Computed values

Compound  Space group  Case  expt.  Method  Remark  Atomic volume [Å^3/atom]
rhombohedral GaInSe₂  R3m  -  -  rVV10  -  28
trigonal Al₃GaB₂N₆  P3m1  at p = 12 GPa  -  SCAN  -  9
hexagonal SiC  P6₃mc  (0001)-plane biaxial strain: -0.8%  unstrained SiC (R3m): volume 10.33 Å³/atom (diffraction)  Tersoff (force field)  -  10
ZrC  P63/mmc  at 15 GPa  ZrC (Fm-3m) at ambient pressure: volume 12.98 Å³/atom (298 K, diffraction)  PET-OMat-S (machine-learned potential)  -  12
hexagonal Sr₂CsAsI₂  P6̄m2  -  -  PET-MAD-S 1.6 (machine-learned potential)  -  41
rhombohedral AlFeBi₂O₆  R3  -1.5% uniaxial deformation along [0001]  -  MACE-MPA-0 (machine-learned potential)  not the ground state  12
orthorhombic Cu₃Rh  Cmmm  -  -  GGA-PBEsol  -  12
LiO  P42/mmc  -  LiO (P63/mmc): volume 8.47 Å³/atom (diffraction)  GGA-PBE  -  11
Sn4GeSi3  Pmm2  +1.2% biaxial strain in the (010) plane  -  GGA-PBEsol  -  28
trigonal AlTi  P3m1  -  -  MEAM (force field)  -  17
trigonal Ti₂ZrSr₃O₉  P3̄m1  +1.5% uniaxial deformation along [0001]  -  SevenNet-0 (machine-learned potential)  -  13
tetragonal AlSnCoRu  P4mm  (001)-plane biaxial strain: +1%  -  GGA-PBE  -  15
cubic VS₂  Pa3̄  (001)-plane biaxial strain: +1%  -  GGA-PBEsol  -  16
hexagonal WSeTe  P6̄m2  -  -  PBE+D3(BJ)  -  22
cubic PbTiSr₂O₆  Fm3̄m  -  -  GGA-PBEsol  -  13
SrTiN2  P4/nmm  -  -  PBE+D2  -  14